First-principles data

With EAM (force field), we obtain for intermetallic TaMoPt8 (Cmmm, no. 65) an atomic volume of 15 Å^3/atom. With r2SCAN meta-GGA, we obtain for intermetallic FeCuSn (Cmcm, no. 63) a near-Fermi-level density of states (DOS, window half-width ≈ 0.4 eV) of 0.415 states/eV per atom and a maximum local spin moment of 2.796 μB. With WC, we obtain for cesium indium bismuth hydride (CsInBiH) (P3m1, no. 156) ((0001) biaxial strain, ε = +2%) a reflectance R at λ = 589 nm of 38.64 %, a refractive index at 589 nm of 3.567, a 589 nm extinction coefficient of 1.548, a refractive index at 193 nm of 0.759 and a 193 nm extinction coefficient of 1.273. Calculations on TiZnSn (P63/mmc) with HSE12s (remark: doubtful) yield an atomic volume of 18 Å^3/atom. With r2SCAN meta-GGA, we obtain for intermetallic In2CoSn (F-43m, no. 216) (remark: doubtful: a missing or small moment may come from starting with too little spin, or none) a formation energy of 0.6 eV atom⁻¹. With HSE12s, we obtain for Hf4Fe4Cu2Rh2AlIn3 (Fmm2, no. 42) ((001) in-plane biaxial strain of +1%, no out-of-plane cell relaxation) (remark: doubtful) a magnetic moment per atom of 0.3 Bohr magnetons per atom. Measurements on unstrained CoB (Pnma) find a band gap of 0 eV (a metal, no gap). With HSE06 hybrid DFT, we obtain for CoB (P-6m2) (on the lattice of RuB) a calculated energy band gap of 0.0 eV. With r2SCAN meta-GGA, we obtain for palmierite-type Sr3V2O8 ((0001) biaxial strain, ε = +3%) an average electron effective mass of 2.23 m₀. Calculations on Ga4Al2As3Sb3 (P3m1, no. 156) with DFT (PBEsol) yield a B0 of 59 GPa. Calculations on gold cadmium tin sulfide (Au2CdSnS4) (Pmn2_1, no. 31) with WC (remark: doubtful: it includes the strain energy of another functional's geometry) yield a formation energy of -0.2 eV atom⁻¹. Calculations on VMoGe3As (Cm) with DFT-LDA yield a near-Fermi-level density of states (DOS, window half-width ≈ 0.4 eV) of 0.408 states/eV per atom. Calculations on intermetallic ZrRuCo4 (F-43m, no. 216) with BEEF-vdW yield a magnetic moment per atom of 1.1 Bohr magnetons per atom. Calculations on intermetallic MnAu5 (Pmmn, no. 59) (FM spin arrangement) with r2SCAN meta-GGA yield a magnetic moment per atom of 0.8 Bohr magnetons per atom. Calculations on SbAs7O12 (P1) with r²SCAN+D3(BJ) yield a formation energy of -1.3 eV atom⁻¹. With rMS-RPBEl, we obtain for calcium copper silicide (CaCu6Si2) (P4/mmm, no. 123) a near-Fermi-level density of states (DOS, window half-width ≈ 0.2 eV) of 0.281 states/eV per atom. Calculations on InB4NP4 (R3m, no. 160) (at the lattice parameters of GaB4NP4) with HSE06 hybrid DFT yield a calculated energy band gap of 0.0 eV. Calculations on iron silicide (Fe7Si) (I4/mmm, no. 139) with HSE06 hybrid DFT yield a magnetic moment per atom of 2.3 Bohr magnetons per atom. Calculations on intermetallic MnNi5Ga4 (P4/mmm, no. 123) (at a pressure of 5 GPa) with DFT (PBEsol) yield a near-Fermi-level density of states (DOS, window half-width ≈ 0.2 eV) of 0.516 states/eV per atom, a near-EF spin polarization of -7.80 % and a maximum local spin moment of 3.229 μB. Calculations on Pb8S5SeTe2 (P2/m, no. 10) with DFT (PBEsol) yield a formation energy of -0.5 eV atom⁻¹. With r²SCAN+rVV10, we obtain for A15 V3Au a formation energy of -0.1 eV atom⁻¹. As measured, Mg2GeO4 (Fd-3m) has a highest zone-centre phonon of 777 cm⁻¹ (powder, Raman). Calculations on Mg2GeO4 (I4/mmm, no. 139) with DFT-LDA (remark: without LO-TO splitting) yield a highest-frequency Γ mode without LO–TO splitting of 845 1/cm. Calculations on intermetallic HfMn2Cu3 (P4/mmm, no. 123) (at the lattice parameters of HfMn2Zn3) with DFT (PBEsol) yield a calculated energy band gap of 0.0 eV. With DFT (PBEsol), we obtain for Mg5ZnSTe5 (P3m1) a directionally averaged hole effective mass (harmonic mean) of 0.452 m₀, a G_Hill of 13.14 GPa, an E_Hill of 35.52 GPa, an elastic tensor component C11 of 58.47 GPa and an elastic tensor component C12 of 31.81 GPa. Calculations on CaLaZn (I4mm) (-1.6% uniaxial strain along [100]) with r2SCAN meta-GGA yield an atomic volume of 30 Å^3/atom.